At the rev-vdW-DF2 level, chalcopyrite copper gallium sulfide shows an isotropic shear modulus of 35.2 GPa, an isotropic Young's modulus of 91.9 GPa, an isotropic Poisson's ratio of 0.307, an elastic constant C11 of 108 GPa, an elastic constant C12 of 64.2 GPa and an elastic constant C13 of 65.3 GPa.
At the AM05 level, ulexite (NaCaB5O6(OH)6·5H2O) shows an isotropic shear modulus of 20.9 GPa, an isotropic Young's modulus of 52.5 GPa, an isotropic Poisson's ratio of 0.256, an elastic constant C11 of 78.9 GPa, an elastic constant C12 of 14.9 GPa and an elastic constant C13 of 16.8 GPa.
At the revPBE+D3 level, spodumene (AlLiSi2O6) shows an isotropic shear modulus of 81.0 GPa, an isotropic Young's modulus of 204 GPa, an isotropic Poisson's ratio of 0.256, an elastic constant C11 of 221 GPa, an elastic constant C12 of 89.8 GPa and an elastic constant C13 of 101 GPa. As measured, AlLiSi2O6 (C2/c) has a shear modulus of 72 GPa (spodumene, single crystal, 298 K, isotropic average) and a Poisson's ratio of 0.26 (spodumene, isotropic Voigt-Reuss-Hill average from single-crystal elastic constants). As measured, AlLiSi2O6 (keatite type, P41212) has a Young's modulus of 118 GPa (ceramic).
According to optB88-vdW, rock-salt strontium selenide (Fm-3m) has an isotropic shear modulus of 29.1 GPa, an isotropic Young's modulus of 71.8 GPa, an isotropic Poisson's ratio of 0.232, an elastic constant C11 of 105 GPa, an elastic constant C12 of 14.3 GPa and an elastic constant C13 of 14.3 GPa.
At the rVV10 level, perovskite OsNaO3 shows an isotropic shear modulus of 86.9 GPa, an isotropic Young's modulus of 219 GPa, an isotropic Poisson's ratio of 0.262, an elastic constant C11 of 269 GPa, an elastic constant C12 of 72.8 GPa and an elastic constant C13 of 138 GPa.
According to r²SCAN+D4, NaBrO3 (P213) has an isotropic shear modulus of 19.8 GPa, an isotropic Young's modulus of 49.8 GPa, an isotropic Poisson's ratio of 0.261, an elastic constant C11 of 66.7 GPa, an elastic constant C12 of 18.7 GPa and an elastic constant C13 of 18.7 GPa. In experiments on NaBrO3 (P213), the shear modulus is 16.69 GPa (cubic, single crystal, 300 K, Hill average of single-crystal constants, adiabatic, ultrasonic pulse), the Poisson's ratio is 0.263 (cubic, single crystal, 300 K, Hill average of single-crystal constants, adiabatic, ultrasonic pulse), the C11 is 57.3 GPa (single crystal) and the C12 is 16.76 GPa (single crystal).
At the DFT-PBEsol level, LiN3 (C2/m) shows an isotropic shear modulus of 16.7 GPa, an isotropic Young's modulus of 43.5 GPa, an isotropic Poisson's ratio of 0.302, an elastic constant C11 of 68.4 GPa, an elastic constant C12 of 20.1 GPa and an elastic constant C13 of 15.7 GPa.
According to DFT-PBE, cadmium silicon phosphide chalcopyrite has an isotropic shear modulus of 39.3 GPa, an isotropic Young's modulus of 100 GPa, an isotropic Poisson's ratio of 0.276, an elastic constant C11 of 115 GPa, an elastic constant C12 of 52.7 GPa and an elastic constant C13 of 59.2 GPa.
According to optB86b-vdW, W (tungsten) has an isotropic shear modulus of 153 GPa, an isotropic Young's modulus of 396 GPa, an isotropic Poisson's ratio of 0.293, an elastic constant C11 of 536 GPa, an elastic constant C12 of 210 GPa and an elastic constant C13 of 210 GPa. In experiments on it, the shear modulus is 160.6 GPa (bcc), the Young's modulus is 411 GPa (isotropic), the Poisson's ratio is 0.28 (bcc), the C11 is 501 GPa (cubic, single crystal, 293 K) and the C12 is 203 GPa (cubic, single crystal, 298 K).
According to DFT-r2SCAN, α-strontium phosphate (R-3m) has an isotropic shear modulus of 49.4 GPa, an isotropic Young's modulus of 127 GPa, an isotropic Poisson's ratio of 0.281, an elastic constant C11 of 159 GPa, an elastic constant C12 of 65.9 GPa and an elastic constant C13 of 55.0 GPa.
According to r²SCAN+rVV10, cubic cesium lead chloride has an isotropic shear modulus of 11.0 GPa, an isotropic Young's modulus of 29.1 GPa, an isotropic Poisson's ratio of 0.318, an elastic constant C11 of 63.1 GPa, an elastic constant C12 of 8.4 GPa and an elastic constant C13 of 8.4 GPa. Measurements on it find a shear modulus of 5.67 GPa (cubic perovskite, single crystal, 323 K, isotropic Hill average from single-crystal elastic constants, ultrasonic pulse) and a Poisson's ratio of 0.373 (cubic perovskite, single crystal, 323 K, isotropic Hill average from single-crystal elastic constants, ultrasonic pulse).
According to DFT-HSE06, EuTiO3 (Pm-3m) has an isotropic shear modulus of 121 GPa, an isotropic Young's modulus of 301 GPa, an isotropic Poisson's ratio of 0.243, an elastic constant C11 of 359 GPa, an elastic constant C12 of 114 GPa and an elastic constant C13 of 114 GPa. As measured, it has a Young's modulus of 280 GPa (from the resonant ultrasound elastic moduli of Li et al.), a C11 of 307.2 GPa (cubic perovskite, single crystal, 288 K, resonant ultrasound spectroscopy) and a C12 of 107.1 GPa (at 288 K, by resonant ultrasound spectroscopy, on a single crystal).
According to r²SCAN+D3, scheelite lithium gadolinium fluoride has an isotropic shear modulus of 31.4 GPa, an isotropic Young's modulus of 84.1 GPa, an isotropic Poisson's ratio of 0.338, an elastic constant C11 of 119 GPa, an elastic constant C12 of 59.2 GPa and an elastic constant C13 of 67.0 GPa.
At the DFT-r2SCAN level, hexagonal LuMnO3 (lutetium manganite) (P63cm) shows an isotropic shear modulus of 80.9 GPa, an isotropic Poisson's ratio of 0.296, an elastic constant C12 of 123 GPa, an elastic constant C13 of 122 GPa, an elastic constant C33 of 338 GPa and an elastic constant C66 of 58.9 GPa.
According to BEEF-vdW, orthorhombic Cs2CuCl4 (cesium tetrachlorocuprate) (Pnma) has an isotropic shear modulus of 3.94 GPa, an isotropic Young's modulus of 10.6 GPa, an isotropic Poisson's ratio of 0.345, an elastic constant C11 of 19.9 GPa, an elastic constant C12 of 6.2 GPa and an elastic constant C13 of 8.6 GPa.
At the LAK level, portlandite slaked lime shows an isotropic shear modulus of 26.0 GPa, an isotropic Young's modulus of 65.2 GPa, an isotropic Poisson's ratio of 0.254, an elastic constant C11 of 115 GPa, an elastic constant C12 of 36.2 GPa and an elastic constant C13 of 17.4 GPa. In experiments on it, the shear modulus is 20.9 GPa (single crystal, Brillouin scattering), the Young's modulus is 52.2 GPa (single crystal, Brillouin scattering), the Poisson's ratio is 0.23 (single crystal, Brillouin scattering), the C11 is 102 GPa (single crystal, Brillouin scattering), the C12 is 32.1 GPa (single crystal, Brillouin scattering) and the C13 is 8.4 GPa (single crystal, Brillouin scattering).
At the vdW-DF-cx level, cubic FeTi (Pm-3m) shows an isotropic shear modulus of 103 GPa, an isotropic Young's modulus of 266 GPa, an isotropic Poisson's ratio of 0.288, an elastic constant C11 of 414 GPa, an elastic constant C12 of 106 GPa and an elastic constant C13 of 106 GPa. When FeTi (Pm-3m) is measured, the C11 is 310 GPa (B2 (CsCl type), ultrasonic resonance and velocity) and the C12 is 86 GPa (B2 (CsCl type), ultrasonic resonance and velocity).
According to rVV10, TbVO4 (I41/amd) has an isotropic shear modulus of 49.0 GPa, an isotropic Young's modulus of 131 GPa, an isotropic Poisson's ratio of 0.338, an elastic constant C11 of 248 GPa, an elastic constant C12 of 47.0 GPa and an elastic constant C13 of 84.1 GPa. In experiments on it, the C11 is 240 GPa and the C12 is 55 GPa.
According to DFT-HSE06, rock-salt BaS (Fm-3m) has an isotropic shear modulus of 26.0 GPa, an isotropic Young's modulus of 65.3 GPa, an isotropic Poisson's ratio of 0.256, an elastic constant C11 of 96.5 GPa, an elastic constant C12 of 18.5 GPa and an elastic constant C13 of 18.5 GPa.
At the BEEF-vdW level, geversite (platinum diantimonide) shows an isotropic shear modulus of 48.8 GPa, an isotropic Young's modulus of 124 GPa, an isotropic Poisson's ratio of 0.273, an elastic constant C11 of 186 GPa, an elastic constant C12 of 43.5 GPa and an elastic constant C13 of 43.5 GPa. Experimentally, it has a C11 of 260 GPa (pyrite, single crystal, 298 K, ultrasonic pulse-echo) and a C12 of 68 GPa (pyrite, single crystal, 298 K, ultrasonic pulse-echo).
According to DFT-PBE, tetragonal CaWO4 (calcium tungstate) (I41/a) has an isotropic shear modulus of 32.3 GPa, an isotropic Young's modulus of 84.4 GPa, an isotropic Poisson's ratio of 0.305, an elastic constant C11 of 129 GPa, an elastic constant C12 of 51.6 GPa and an elastic constant C13 of 44.3 GPa. When it is measured, the shear modulus is 37.4 GPa (scheelite, single crystal, 298 K, isotropic average), the Young's modulus is 96 GPa, the Poisson's ratio is 0.293 (tetragonal, 295 K, Hill average of single-crystal elastic constants), the C11 is 143.9 GPa (300 K, ultrasound velocities), the C12 is 63.501 GPa (single crystal) and the C13 is 50.4 GPa (single crystal, 293 K).
At the DFT-r2SCAN level, argutite (germania) shows an isotropic shear modulus of 149 GPa, an isotropic Young's modulus of 373 GPa, an isotropic Poisson's ratio of 0.253, an elastic constant C11 of 328 GPa, an elastic constant C12 of 186 GPa and an elastic constant C13 of 179 GPa. Experimentally, it has a shear modulus of 150.8 GPa (rutile structure, 298 K, isotropic average), a Young's modulus of 378 GPa (tetragonal), a Poisson's ratio of 0.256 (rutile, 293 K, Hill average of single-crystal elastic constants, ultrasonic pulse), a C11 of 337.2 GPa (rutile structure, 298 K), a C12 of 188.2 GPa (rutile structure, 298 K) and a C13 of 187.4 GPa (rutile structure, 298 K).
According to r²SCANh, KCN (Pmmn) has an isotropic shear modulus of 6.17 GPa, an isotropic Young's modulus of 16.6 GPa and an isotropic Poisson's ratio of 0.343.
According to r²SCAN+D3, Ca2N (R-3m) has an isotropic shear modulus of 16.7 GPa, an isotropic Young's modulus of 43.7 GPa, an isotropic Poisson's ratio of 0.309, an elastic constant C11 of 110 GPa, an elastic constant C12 of 29.8 GPa and an elastic constant C13 of 6.1 GPa.